Formula	Space group	Case	Theory	Calculated smallest direct gap [eV]	experimental value
lithium barium arsenide (LiBaAs)	P6̄m2, #187	-	WC	0.522	-
tin silicide (SnSi₃)	P4̄m2, #115	lattice parameters set to GeSi₃ values	DFT-r2SCAN	0.488	-
GaAl2BN4	I-42m	+1.6% biaxial strain in the (100) plane	DFT-PBEsol	2.939	-
BeTe	F-43m	-	DFT (LDA)	3.681	smallest direct gap = 4.1 eV (298 K)
loellingite FeAs₂	-	ε_[100] = -3%, uniaxial	LDA (VWN)	0.452	-
potassium lithium telluride (KLiTe)	P4/nmm, #129	ε_[001] = +1%, uniaxial	DFT-PBEsol	2.453	-
rock-salt PbS	-	+2% isotropic strain within the (001) plane	DFT-PBEsol	0.313	unstrained PbS (rocksalt, Fm-3m): smallest direct gap = 0.41 eV (300 K)
ZnTe	F-43m	+1% biaxial strain in the (001) plane, other dimensions held	PBE0	2.773	unstrained ZnTe (F-43m): band gap = 2.3 eV (bulk)
scandium indium aluminum nitride (ScInAlN₃)	P3m1, #156	-	PW91	2.255	-
rock-salt ZnO	Fm-3m	-	GW (G₀W₀@PBE)	3.426	ZnO (P63mc): band gap = 3.2 eV (bulk)
ceria (CeO₂)	-	at 6 GPa	DFT-HSE06	3.872	CeO2 (cubic fluorite, Fm-3m) at ambient pressure: smallest direct gap = 3.27 eV (powder, UV-vis absorption)
antifluorite Na2S	Fm-3m	at 2 GPa	B3LYP	4.213	-
magnesium cadmium sulfide (MgCd₂S₃)	I4̄m2, #119	lattice parameters set to MgZn₂S₃ values	DFT-r2SCAN	2.741	-
3C-SiC	F4̄3m, #216	ε_[110] = +2%, uniaxial	GW (G₀W₀@PBE)	5.424	unstrained SiC (3C, F-43m): smallest direct gap = 6.0 eV (298 K)
indium phosphide (InP)	-	-	HSE06@PBE	1.349	band gap = 1.35 eV (sphalerite, at Γ)
Na2Te	Fm-3m	-	GW (G₀W₀@PBE)	3.488	-
CaF2	Fm-3m	+4.5% biaxial strain in the (001) plane	PBE0@PBE	9.812	unstrained CaF2 (Fm-3m): smallest direct gap = 12.1 eV (far-UV reflectance)
zinc-blende BAs	-	-1.2% isotropic strain within the (001) plane	DFT-r2SCAN	3.370	unstrained BAs (F-43m): smallest direct gap = 4.12 eV (298 K, ellipsometry)
magnesium oxide (MgO)	-	shear strain of +6.75% between the [001] and [110] directions	DFT-HSE06	6.132	unstrained MgO (Fm-3m): band gap = 7.7 eV (direct, optical)
HfSiC₂	R3m, #160	(0001) plane strained biaxially by +2.4%, remaining dimensions unchanged	DFT-r2SCAN	1.680	-
cubic BiK₃	-	at 1 GPa	DFT (LDA)	0.650	-
α-LiAlO2	R-3m	-	DFT-HSE06	8.446	-
rutile GeO₂	P4₂/mnm, #136	-	DFT-PBE	1.137	band gap = 4.68 eV (rutile, 10 K, optical absorption)
CuAu-ordered AlGaN₂	P4̄m2, #115	-	GW (G₀W₀@PBE)	4.306	-
InBN₂	P4̄m2, #115	-	GW (G₀W₀@PBE)	1.591	-
wurtzite ZnS	P63mc	+0.8% uniaxial strain along [0001]	HSE06@PBE	3.432	unstrained ZnS (2H, P63mc): band gap = 3.91 eV (2 K, gap at Gamma)
platinum sulfide (PtS)	P4₂/mmc, #131	ε_[001] = -0.5%, uniaxial	DFT-PBE	0.234	PtS (tetragonal, B17, P42/mmc): band gap = 0.64 eV (polycrystal, thermal gap, p-type)
half-Heusler HfNiSn	F-43m	-	PBEsol+SOC	0.840	-
zinc-blende AlAs	F-43m	+4.5% uniaxial strain along [001], other dimensions held	GW (G₀W₀@PBE)	2.474	unstrained AlAs (F-43m): smallest direct gap = 3.13 eV (Γ point)
cadmium zinc sulfide (Cd₂ZnS₃)	P3m1, #156	-	HSE06@PBE	2.221	-
lithium fluoride (LiF)	-	-	WC	8.853	band gap = 13.7 eV (single crystal, direct)
cubic SrCl₂	-	at 4.5 GPa	HSE06@PBE	6.758	SrCl2 (Fm-3m) at ambient pressure: band gap = 7.5 eV